compound & symmetry & system & experimental value & method & remark & result \\
\hline
AgCuBr2 & #156 & - & - & PBE & - & hole mass (harmonic mean over directions) 0.527 m_e \\
CsHgAs3O6 & #146 & - & - & PBEsol & - & static permittivity 12.9 \\
Pt6Ge2Si & #174 & (11-20)-plane biaxial strain: -0.8% & - & r2SCAN & - & density of states within about 0.2 eV of the Fermi level 0.190 states/eV per atom; energy relative to the unstrained cell 0.286 meV/atom; mean in-plane stress, positive in tension -0.467 GPa \\
Fe2SSe & #129 & - & - & LDA & doubtful & density of states within about 0.2 eV of the Fermi level 0.637 states/eV per atom \\
BaSrZr2O6 & Pmm2 & -1.2% uniaxial strain along [001] & - & LDA & - & lattice constant a 4.134 Å; lattice constant b 8.265 Å; lattice constant c 4.096 Å; density 5.973 g/cm³ \\
Cd5SeTe4 & #44 & - & - & PBEsol & - & hole mass (harmonic mean over directions) 0.138 m_e \\
CrNbO4 & Cmmm & spins alternating (110) planes & - & r2SCAN & doubtful: it includes the strain energy of another functional's geometry & energy relative to the ferromagnetic start -14.29 meV per Cr atom \\
ZrPtS2Se2 & #156 & - & - & rev-vdW-DF2 & doubtful: the gap is so narrow that the bands may be crossed or inverted & calculated smallest direct gap 0.842 eV \\
NiCO3 & R-3c & spins ferromagnetic & NiCO3 (R-3c): ordered moment = 1.9 μB (for Ni, at 4.5 K, by neutron diffraction, on a powder) & PBE & - & largest spin moment on one atom 1.642 μB \\
HfSn2S6 & - & 2D slab & - & LAK & - & calculated band gap 1.66 eV \\
hcp iridium & #194 & - & Ir (Fm-3m): volume = 14.15 Å³/atom (diffraction) & r2SCAN+rVV10 & - & volume 14.3 Å³ per atom \\
Na2TaNbO6 & #123 & uniaxially strained by +3.6% along [110] & - & LDA & - & mean transverse strain -1.077 % \\
cesium trichlorocobaltate(II) & #194 & FM spin arrangement & CsCoCl3 (P63/mmc): ordered moment = 3.11 μB (single crystal, for Co, neutron diffraction) & r2SCAN+rVV10 & - & largest spin moment on one atom 2.616 μB \\
ScAlN2 & P3m1 & -0.75% uniaxial strain along [0001] & - & r2SCAN & - & lattice constant a 3.331 Å; lattice constant c 5.128 Å; density 3.369 g/cm³; mean distance to the nearest neighbour 1.937 Å; shortest distance from Al to its first shell of neighbours 1.873 Å; longest distance from Al to its first shell of neighbours 1.982 Å \\
MoNbTi2O8 & #12 & pressure: 8 GPa & - & PBEsol & - & net moment 0.11 μB per atom \\
LiMn3O2F6 & #14 & - & - & r2SCAN & - & largest spin moment on one atom 3.910 μB \\
B2 NiTi & Pm-3m & - & NiTi (P21/m): volume = 13.73 Å³/atom (diffraction) & PET-OMat-S (machine-learned potential) & - & volume 13.6 Å³ per atom \\
In2Ga5N7 & #119 & (001)-plane biaxial strain: +1.6% & - & PBEsol & - & lattice constant a 3.319 Å; lattice constant c 32.05 Å; density 6.360 g/cm³; mean distance to the nearest neighbour 1.994 Å; shortest distance from Ga to its first shell of neighbours 1.967 Å; longest distance from Ga to its first shell of neighbours 1.974 Å \\
SiGe5Sb8 & #6 & - & - & LDA & - & energy of formation 0.29 eV per atom \\
SbB5N6 & P-6m2 & - & - & r2SCAN+D3(BJ) & - & density 3.311 g/cm³; mean distance to the nearest neighbour 1.646 Å; lattice constant a 2.850 Å; lattice constant c 18.53 Å; mean distance from the Sb site to its 3 nearest neighbours 1.645 Å \\
Hf3Si3N8 & #174 & - & - & PBEsol & - & volume 13.4 Å³ per atom \\
Na3Li2F5 & R-3m & - & - & revPBE+D3(BJ) & - & energy of formation -2.97 eV per atom \\
Ti4Co5Ni & #123 & - & - & r2SCAN+rVV10 & - & spin polarisation near the Fermi level -19.20 % \\
MnRh & #221 & - & - & PBEsol & - & net moment 2.02 μB per atom \\